Computed values

According to optB86b-vdW, the point defect P_C (site 4 of 6) in triclinic ordered Sn1.5Si2.5GeC3 (No. 1) (1/12 substitution) (remark: doubtful: it includes the strain energy of another functional's geometry) has a substitutional energy of 0.10 eV.

According to r²SCAN, the point defect Ta_Nb in rhombohedral Zr3NbTe8 (No. 166) (1/4 substitution) (remark: doubtful: it includes the strain energy of another functional's geometry) has a substitutional energy of 0.26 eV.

According to GGA-PBEsol, monoclinic MgGaAlSe2Te2 (No. 5) has a theoretical VBM–CBM gap of 1.56 eV.

According to r²SCAN, tetragonal Ti5Ga11 (No. 99) has a DOS within ~0.4 eV of EF of 0.365 states/eV per atom.

According to r²SCAN+rVV10, Zr2SnWS6Se2 (Cm) has an E_f of -1.09 eV per atom.

According to optB88-vdW, the point defect Sb_Ge in tetragonal ordered Ge0.125Si0.875 (No. 115) (1/4 substitution) (remark: doubtful: it includes the strain energy of another functional's geometry) has a substitutional energy of 1.13 eV.

At the r²SCAN+D3(BJ) level, the point defect Te_S^0 (site 5 of 5) in monoclinic ordered MoS1.25Te0.75 (No. 6) (24-atom supercell, referenced to the pure elements) shows a defect formation enthalpy ΔHf of 1.05 eV.

According to HSE06, the point defect Sb_W (next to 4 S and 2 Se) in a sheet of WSSe (25% Sb substitution) has a theoretical widest gap in the density of states around EF of 0.401 eV and a theoretical HOMO-LUMO gap of 0.000 eV.

According to GGA-PBEsol, Be2HgZnSe4 (Cm) has a Voigt–Reuss–Hill shear modulus of 29.84 GPa, a Hill Young's modulus EH of 77.65 GPa and a Poisson's ratio (Voigt–Reuss–Hill average) of 0.301.

According to r²SCAN, Pb substituting for Si in ZrFe2Si (Fm-3m) (1 in 8) has a theoretical widest gap in the density of states around EF of 0.675 eV and a theoretical HOMO-LUMO gap of 0.675 eV.

According to WC, a neutral Y vacancy in YRhPtSi2 (P4/nmm) (40-atom cell) has a DOS within ~0.4 eV of EF of 0.355 states/eV per atom.

At the mBEEF level, the (110) tetragonal MgSnBi2 surface (No. 122) (14.2 Å thin film) shows a theoretical VBM–CBM gap of 0.29 eV.

According to HSE06@PBE, a two-dimensional (2D) nanosheet of BiSbSe3 has an electron affinity χ of 4.83 eV.

According to GGA-PBEsol, monoclinic ZrSiP2 (No. 6) has a bulk modulus B0 of 127 GPa.

According to HSE06, a two-dimensional (2D) nanosheet of triclinic TlAsS2 (No. 2) (2-layer slab) has a theoretical VBM–CBM gap of 1.96 eV. Measurements on bulk TlAsS2 (lorandite, P21/c) find a band gap of 2.25 eV (single crystal, polarized optical spectroscopy).

According to GGA-PBEsol, triclinic Sr2GeAsSb (No. 2) (remark: doubtful: it relaxed to a cell whose proportions differ from the given one's by over 8%) has a bulk modulus B0 of 29 GPa.

According to r²SCAN, monoclinic Sr4BiBr5 (No. 12) has a lattice parameter along the a axis of 19.68 Å, a lattice constant b of 4.676 Å and a unit-cell edge length c of 8.994 Å.

According to rev-vdW-DF2, the (110) surface of Ti2MoAl (P4/mmm) (9.1 Å film) has a work function of 4.76 eV.

According to r²SCAN, orthorhombic CsKNiCl5 (No. 44) has a total magnetic moment per atom of 0.12 Bohr magnetons per atom.

At the GGA-PBEsol level, the (001) surface of Mo (Pm-3n) (5.6 Å film) shows a specific surface energy of 3.26 J m⁻². Measurements on Mo (phase not stated) find a mean surface energy of 2.63 J/m² (at melting point, in vacuum, zero creep).

According to HSE06, Ga substituting for Ge in Ca2Cu3Ge (P63/mmc) (1 in 6) has a DOS within ~0.4 eV of EF of 0.322 states/eV per atom.

According to vdW-DF-cx, a neutral Te-on-Se antisite (site 3 of 3) in Hf2Se3Te (P2/m) (24-atom cell, from the pure elements) (remark: doubtful: it includes the strain energy of another functional's geometry) has a defect formation enthalpy ΔHf of 0.79 eV.

According to HSE06, the (010) surface of CsSnFBr2 (P21/m) (10.9 Å film) has a theoretical minimum direct band gap of 3.140 eV.

At the HSE06 level, the (101) tetragonal cuprous oxide surface (No. 96) (10.5 Å thin film) (remark: doubtful: the cells may differ in a second way, such as a distortion that only some of them made, so their differences needn't come from the stated change) shows a theoretical VBM–CBM gap of 1.44 eV. Experimentally, bulk Cu2O (Pn-3m) has a band gap of 2.1 eV (direct).